Calculated properties

ScGe2SbTe5 [P3m1] by MACE-MPA-0 (machine-learned potential) (remark: doubtful: it includes the strain energy of another functional's geometry) -> formation energy -0.42 eV/atom
SnSeO5 [Pnma] by GGA-PBE -> density 3.881 g/cm³, mean distance to the nearest neighbour 1.734 Å, lattice constant a 12.02 Å, lattice constant b 5.607 Å, lattice constant c 7.049 Å, mean distance from the Se site to its 4 nearest neighbours 1.664 Å
KLaZr2O6 [P4/mmm] by r²SCAN (remark: doubtful) -> hole mass (harmonic mean over directions) 1.641 m_e
Hf2W2N5 [C2/m], +4.5% biaxial strain in the (001) plane, other dimensions held by LDA -> density of states within about 0.2 eV of the Fermi level 0.251 states/eV per atom, energy relative to the unstrained cell 89.32 meV/atom, mean in-plane stress, positive in tension 25.88 GPa
Pb3Si3C4Ge2 [P3m1], at 20 GPa by LAK -> density of states within about 0.4 eV of the Fermi level 0.147 states/eV per atom
TaNbW2 [P2/m], -3% uniaxial strain along [100] by PET-MAD-S 1.6 (machine-learned potential) -> energy relative to the unstrained cell 10.98 meV/atom, uniaxial stress, positive in tension -7.272 GPa
InGaAl2N4 [P-42m] by GGA-PBEsol -> lowest optical phonon at the zone centre (negative if imaginary) 152.9 cm⁻¹, mean electronic relative permittivity 5.712
GeSi3O8 [P3] by GGA-PBE -> electron effective mass 0.62 m_e
Sn2S3Se [P3m1], ε_biax = +2% in the (0001) plane, all other strains zero by PBE0@PBE -> theoretical band gap 2.31 eV
In4GaAlAs6 [P3m1], +1.6% biaxial strain in the (0001) plane by PET-OMAD-S (machine-learned potential) -> energy relative to the unstrained cell 4.784 meV/atom, mean in-plane stress, positive in tension 1.758 GPa
titanium(III) nitride [P-6m2], in the WN lattice by GGA-PBE -> mean distance to the nearest neighbour 2.200 Å, mean distance from the Ti site to its 6 nearest neighbours 2.200 Å
stannic selenide, 2D form, both in-plane lattice constants changed by -1.5% by GGA-PBE -> electron affinity 5.18 eV
LaScO3 [P3m1] by r²SCAN -> electron effective mass 1.76 m_e
Ba2ZrTiO6 [Fm-3m], +1.5% strain along [110], no Poisson relaxation by GGA-PBEsol -> mean distance to the nearest neighbour 2.175 Å, shortest distance from Ti to its first shell of neighbours 1.975 Å, longest distance from Ti to its first shell of neighbours 1.993 Å
In2SeS, sheet by SCAN (remark: doubtful) -> electron affinity 4.46 eV
HfCrNbN3 [Imm2], at 16 GPa by GGA-PBEsol -> magnetic moment 0.31 μB/atom
Zr2S2SeTe [Pm], in the Mo2S2SeTe lattice by vdW-DF -> theoretical band gap 0.00 eV
SnGeSi2O8 [Pm] by LDA -> electron effective mass 0.35 m_e
InB5N5P [P3m1] by r2SCAN+rVV10 -> density of states within about 0.4 eV of the Fermi level 0.142 states/eV per atom
In6PAs4Sb [R3], [1-100] axis strained uniaxially by +0.5% by GGA-PBE -> volume 30.1 Å³/atom
ZrTi3Si3Ge [Pm], +2.4% biaxial strain in the (001) plane by r²SCAN -> density of states within about 0.2 eV of the Fermi level 0.367 states/eV per atom, energy relative to the unstrained cell 14.63 meV/atom, mean in-plane stress, positive in tension 6.136 GPa
Sb2InP3 [P-6m2] by GGA-PBE -> density of states within about 0.2 eV of the Fermi level 0.371 states/eV per atom
Na3GdBr6 [R3], [0001] axis strained uniaxially by +1.5% by GGA-PBE -> volume 32.6 Å³/atom
CuCoAl2 [Fm-3m] by PET-OMat-S (machine-learned potential) -> shear modulus (Hill average) 60.97 GPa, Young's modulus (Hill average) 160.4 GPa, elastic constant C11 179.7 GPa, elastic constant C12 127.6 GPa, elastic constant C44 106.6 GPa, Poisson's ratio (Hill average) 0.316
Mg2ZnHgSTe3 [Pmm2], +1% biaxial strain in the (001) plane by GLLB-SC -> hole mass (harmonic mean over directions) 0.602 m_e
CoPt2Ni [Cmmm] by PET-OMat-S (machine-learned potential) -> bulk modulus 181 GPa
SrZrO3 [P4mm] by GGA-PBE -> volume 14.8 Å³/atom [experimental value: SrZrO3 (Pnma): volume = 13.79 Å³/atom (diffraction)]
α-tin(II) oxide, (001)-plane biaxial strain: -1.2% by PBE+D3(BJ) -> density of states within about 0.2 eV of the Fermi level 0.054 states/eV per atom, energy relative to the unstrained cell 3.015 meV/atom, mean in-plane stress, positive in tension -2.086 GPa
RbAgO [P4/nmm] by PBEsol+D3(BJ) -> theoretical band gap 0.50 eV
barium monoferrite [P6322] by GGA-PBEsol -> volume 15.4 Å³/atom [experimental value: BaFe2O4 (Cmc21): volume = 15.40 Å³/atom (diffraction)]
W2TeO9 [Cmmm], applied [100]–[001] shear of +1.5% by WC (remark: doubtful) -> electron effective mass 0.21 m_e
WMoS4 [P-6m2], ε_biax = +2% in the (0001) plane, all other strains zero by TPSS -> theoretical band gap 0.56 eV [experimental value: unstrained WMoS4 (alloy, P63/mmc): band gap = 1.4 eV (photoluminescence at ambient conditions)]